Computed values

PBE0@PBE run on NaSrAs [P-62m], (10-10) surface plane, 6.7 Å film finished: ionisation energy = 3.68 eV
PBEsol run on Cr2NCl [P3m1], (11-20) surface plane, 4.7 Å film (remark: doubtful) finished: mean nearest-neighbor separation = 1.915 Å, z_max − z_min of the slab's atomic positions = 5.279 Å, shortest interatomic distance = 1.775 Å
PBE run on SnS2 [I41/amd], Al substituting for Sn, 1 in 8 finished: M_tot per cell = 0.952 Bohr magnetons, highest spin magnetic moment among all atomic sites = 0.077 Bohr magnetons
r²SCAN run on Ru2CoAl3 [Cmmm], (100) surface plane, 8.3 Å film finished: surface energy = 2.48 J/m²
PBE0@PBE run on α-MoO3, nanosheet, 2 layers finished: electron affinity = 5.80 eV [observed: MoO3 (Pnma): electron affinity 6.4 eV]
PBE run on NiFe [P-6m2] finished: magnetization M = 1.50 Bohr magnetons per atom [observed: NiFe (alloy, Fm-3m): saturation moment per atom 1.64 μB (magnetic induction)]
PBE+D3(BJ) run on SnPb3I8 [P-3m1] finished: electron effective mass m* = 0.32 m0
PBE run on PtNiGe2 [Pmc21] finished: N(E) within ~0.2 eV of E_F = 0.266 states/eV per atom
rVV10 run on tetragonal BiOBr, neutral H_i, 24-atom cell, from the pure elements finished: E_f = 1.75 eV
GLLB-SC run on BiSbSeTe2 [R3m] (remark: doubtful: the gap is so narrow that the bands may be inverted) finished: hole effective mass (harmonic mean over directions) = 0.101 m0
PBE run on ilmenite-type ZnTiO3, (11-20) surface plane, 10.1 Å film (remark: doubtful: it includes the strain energy of another functional's geometry) finished: surface energy = 1.02 J/m²
PBE run on wurtzite BeSe [P63mc], (11-20) surface, 14.6 Å film finished: ionisation energy = 5.93 eV
r²SCAN run on ScH2Cl [P6/mmm], (11-20) surface plane, 7.1 Å film finished: electron affinity = 4.12 eV
PBE+D3(BJ) run on NbWS4 [P-6m2], Cl substituting for S (next to 3 W), 1 in 16 finished: cell length a = 3.221 Å, c = 11.88 Å, average bond length at the dopant site (3 nearest neighbors) = 2.482 Å, relative variation of the volume per atom = -1.347 %
r2SCAN+rVV10 run on Pt3NiSi4 [P2_1/m], (010) surface plane, 8.8 Å film finished: N(E) within ~0.2 eV of E_F = 0.337 states/eV per atom
PBEsol run on Sn2Pt2S4TeSe3, nanosheet finished: heat of formation = -0.35 eV per atom
r²SCAN run on GaZnInO4 [R3m], N_O (next to 1 Ga and 3 In), 1 in 16 finished: M_tot per cell = 1 Bohr magnetons, highest spin magnetic moment among all atomic sites = 0.487 Bohr magnetons
PBE+D4 run on CdHgTe2 [P-4m2] (remark: doubtful) finished: polycrystalline shear modulus in the Voigt-Reuss-Hill approximation = 9.25 GPa, VRH Young's modulus = 25.64 GPa, Poisson's ratio (Hill) = 0.387, longitudinal sound speed in the polycrystalline material = 2.739 km/s, transverse acoustic velocity v_T in polycrystalline form = 1.178 km/s, Debye characteristic temperature from elastic data = 120.7 K
PBE+D3(BJ) run on Sb4SSeTe4 [Pm] finished: heat of formation = -0.17 eV per atom
PBEsol run on Sc4InN5 [R-3m], neutral N vacancy (site 3 of 3), 30-atom cell finished: mean radial displacement of the defect's first coordination shell (positive outward) = 0.093 Å, maximum atomic displacement in the host lattice = 0.096 Å
optB88-vdW run on Hf2Au, (110)-cut slab, about 9 Å thick finished: N(E) within ~0.2 eV of E_F = 1.337 states/eV per atom
LDA run on Co2GeSi [P21], (100) surface, 4.5 Å film finished: vacuum work function = 4.83 eV
WC run on CSi3 [P3m1] (remark: doubtful: it includes the strain energy of another functional's geometry) finished: heat of formation = 0.29 eV per atom
r2SCAN+D3(BJ)-ATM run on Sc5GaN6 [P-3m1], neutral F_i, 48-atom cell, from the pure elements (remark: doubtful: it includes the strain energy of another functional's geometry) finished: E_f = -0.83 eV
MACE-MPA-0 (machine-learned potential) run on CuAu-I-type PtMn, neutral Pt_Mn, 32-atom cell, Pt-rich (remark: doubtful: it relaxed to a cell whose proportions differ from the given one's by over 8%) finished: E_f = -0.38 eV
PBEsol run on YNi2B2C [I4/mmm], Au_Ni, 10% Au finished: cell length a = 3.528 Å, c = 10.46 Å, average bond length at the dopant site (4 nearest neighbors) = 2.230 Å, relative variation of the volume per atom = 2.701 %
WC run on Mg2SnSiN4 [I-4], (100) surface plane, 11.8 Å film finished: vacuum work function = 5.16 eV
r²SCAN run on L21-TiNi2Al finished: N(E) within ~0.4 eV of E_F = 0.736 states/eV per atom
r²SCAN run on TiSiN2O [Cc], neutral V_O, 40-atom cell, from the pure elements finished: E_f = 5.87 eV
PBEsol run on WGeSi, (110)-cut slab, about 12 Å thick finished: calculated electronic band gap = 0.00 eV
PBE run on Zn2SeTe [R3m], (11-20) surface plane, 4.2 Å film finished: electron affinity = 3.27 eV
PBEsol run on Na2CdSnTe4 [I-42m], (100) surface plane, 12.3 Å film finished: electron affinity = 4.71 eV